Simulation summary

compound  space group  case  theory  result  observed
orthorhombic BaCdZnSb2 (barium cadmium zinc antimonide)  Pnma  temperature: 300  r2SCAN+rVV10  c-axis phonon thermal conductivity κ_ph at T = 300 K (Boltzmann transport equation, r²SCAN meta-GGA) 0.75 W m-1 K-1  -
CsSmW2O8  C2/c  -  the Bethe-Salpeter equation (on r2SCAN's bands)  lowest singlet exciton binding energy from the Bethe–Salpeter equation 1.067 eV; exciton singlet–triplet splitting 439.8 meV; first bright exciton's oscillator strength in its most strongly absorbed polarisation 0.6 per nm³; total oscillator strength of the lowest bright exciton 0.19 per nm³; energy of the first non-dark singlet exciton relative to the lowest singlet 67 meV; first bright exciton energy above S_1 231 meV  -
tetragonal Sc3ZrON3  P4mm  -  DFT (r2SCAN)  calculated bandgap 0.0 eV  -
layered LiCoO2  R-3m  -  r2SCAN+U  E_f -1.7 eV per atom  formation enthalpy -679.6 kJ/mol, or -1.761 eV/atom (powder, 300 K)
Ir2P  Fm-3m  -  phonons alone in PBEsol, at 300 K, with spin-orbit coupling  ρ_ph(300 K) with SOC 6.06 micro-ohm cm; electron λ_mfp (300 K, with SOC) 15.9 nm  -
AlTe  P63/mmc  carriers: electrons  PBEsol, with HSE06's band energies  acoustic phonon contribution to electron resistivity (to the nearest 5%) 25 %; HSE06 electron DOS effective mass 1.60 m_e  -
SrAg6Al4Ge2O12  C2/m  -  DFT (r2SCAN)  min. plasma freq. over all directions 0.06 eV; ω_p (maximum over directions) 4.48 eV; Drude plasma frequency for E ∥ a 4.47 eV; plasma frequency ω_p along b 4.48 eV; c-axis plasma frequency 1.00 eV; r.m.s. velocity on the Fermi surface 14.09 10⁵ m/s  -
ZnB2Se4  I-4  (102) surface  DFT (r2SCAN)  E_surf 0.4 J/m^2  -